Crystal & Space group & Method & Remark & εs & expt. \\
\hline
scheelite-type CaMoO4 & - & r2SCAN0 & - & 10.3 & static permittivity 10.79 (scheelite, tetragonal, ceramic, microwave dielectric measurement) \\
KClO4 & Pnma & r2SCAN+rVV10 & - & 5.3 & static permittivity 5.9 (295 K, dielectric measurement at 2 MHz) \\
α-BiNbO4 & - & PBE & - & 51.7 & static permittivity 42 (with 0.75 wt% of V₂O₅ added, by microwave dielectric measurement, on a polycrystal over 94% dense) \\
wurtzite CdS & P63mc & r2SCAN+rVV10 & - & 8.8 & static permittivity 8.9 (hexagonal, single crystal) \\
BaMgF4 & Cmc21 & HSEsol & - & 11.2 & BaMgF4 (Cmc21): static permittivity 10 (film) \\
MgAl2O4 spinel & - & r2SCAN & - & 7.9 & static permittivity 8 (spinel, single crystal, at 1 MHz) \\
zinc-blende AlAs & F-43m & HSE06+D3 & - & 9.9 & static permittivity 10 (zincblende, low frequency) \\
Ba(N3)2 & P21/m & r2SCANh & - & 6.8 & static permittivity 7.7 \\
spinel CdCr2S4 & Fd-3m & r2SCAN+D4, with HSE06's ε∞ & - & 10.2 & static permittivity 9.66 (spinel, 79 K) \\
wurtzite GaN & P63mc & PBE & - & 10.9 & static permittivity 9 (hexagonal, 298 K) \\
PrAlO3 & R-3c & HSE06 & - & 23.5 & static permittivity 25 (approximate) \\
geikielite (MgTiO3) & R-3 & PBE0 & - & 18.0 & static permittivity 17 (ceramic, at 5 GHz) \\
Ba3V4O13 & C2/c & RPBE & it relaxed far from the starting structure & 12.1 & static permittivity 9.6 (polycrystal, microwave dielectric measurement) \\
BaNd2ZnO5 & I4/mcm & B3LYP & - & 30.0 & static permittivity 22.6 (ceramic, microwave frequency) \\
rock-salt CaSe & Fm-3m & revPBE+D3 & - & 11.2 & static permittivity 7.8 \\
CoBr2 & P-3m1 & revPBE+D3 & D3 may have made this false & 10.1 & - \\
B1 SrO & - & RPBE & - & 23.6 & static permittivity 13.3 (273 K, dielectric measurement at 2 MHz) \\
malayaite (CaSnSiO5) & - & r2SCAN0 & - & 16.0 & static permittivity 11.4 (polycrystal, microwave dielectric measurement) \\
LiMnPO4 & Pnma & r2SCAN+rVV10, with HSE06's ε∞ & - & 8.8 & - \\
NaBa4Sb3O12 & Im-3m & PBE+D3 & - & 26.8 & static permittivity 14.8 (cubic, at 1 MHz) \\
trigonal LiNbO3 & - & r2SCAN+D3 & - & 34.1 & static permittivity 28 (single crystal, 298 K, component along modulating field) \\
orthorhombic CaTa2O6 & - & r2SCAN & - & 36.0 & CaTa2O6 (phase not stated): static permittivity 21.2 (ceramic, sintered at 1600 C) \\
tetragonal BaMoO4 & - & r2SCANh & - & 9.2 & static permittivity 9.84 (microwave dielectric measurement) \\
ordered scheelite-type Bi3FeMo2O12 & - & r2SCAN+D3, with HSE06's ε∞ & D3 may have made this false & 25.2 & - \\
MgNb2O6 & Pbcn & revPBE & - & 26.0 & static permittivity 21.4 (ceramic, at microwave frequencies) \\
SrGa2O4 & P21/c & revPBE & - & 11.8 & static permittivity 9.2 (ceramic, microwave frequency, sintered at 1275 C) \\
wolframite-type MgWO4 & P2/c & r2SCAN+D4 & - & 13.2 & static permittivity 18 (298 K, eps11 component, 5-500 kHz) \\
double perovskite Ca2AlTaO6 & - & PBEsol & - & 22.0 & Ca(Al0.5Ta0.5)O3 (alloy, perovskite, P21/c): static permittivity 20 (ceramic, microwave frequency) \\
Ba3NiTa2O9 & P-3m1 & LDA & - & 24.9 & static permittivity 23 (polycrystal, microwave permittivity) \\
stibnite Sb2S3 & - & r2SCAN+D4 & - & 66.3 & static permittivity 15 (stibnite, in the basal plane, 298 K, at 1 kHz) \\
TlTiO(PO4) & Pna21 & PBE+D3 & D3 may have made this false & 32.5 & - \\
cubic double perovskite Sr2AlNbO6 & - & r2SCAN & - & 25.6 & static permittivity 18.7 (polycrystal, 90 K, capacitance bridge) \\